| formula | symmetry | case | theory | result | experimental value |
|---|---|---|---|---|---|
| Hf2SnGeO8 | Cmmm | +0.5% biaxial strain in the (001) plane | PBEsol | static dielectric constant 19.1 | - |
| AlBN2 | P3m1 | -4.5% biaxial strain in the (0001) plane, other dimensions held | HSE06@PBE | calculated min. direct gap 5.838 eV | - |
| GeMgN2 | P3m1 | - | PBE+D3(BJ) | formation energy per atom -0.45 eV per atom | - |
| Ag2AlCo | P4/mmm | - | PBEsol | calculated bandgap energy 0.00 eV | - |
| GaInN2 | P3m1 | +3.6% shear strain between [0001] and [1-100] | r²SCAN | conduction-band effective mass 0.08 mₑ | - |
| BaHfN2 | R3m | -1.2% biaxial strain in the (0001) plane | PBEsol | E_strained − E_unstrained 3.631 meV per atom; ⟨σ∥⟩ (tension positive) -2.464 GPa | - |
| AsIn2N | R3m | +0.5% biaxial strain in the (11-20) plane | PBE | cell length c 20.11 Å; density 5.900 g cm⁻³; mean NN distance 2.325 Å; minimum first-shell coordination distance d_min of In 2.190 Å; longest In bond length in the first coordination shell 2.351 Å; strain perpendicular to the (11-20) plane -0.448 % | - |
| β-MgCl2 | P-3m1 | +1% biaxial strain in the (0001) plane | rVV10 | atomic volume 22.6 Å³/atom | unstrained MgCl2 (P-3m1): volume 22.68 Å³/atom (diffraction) |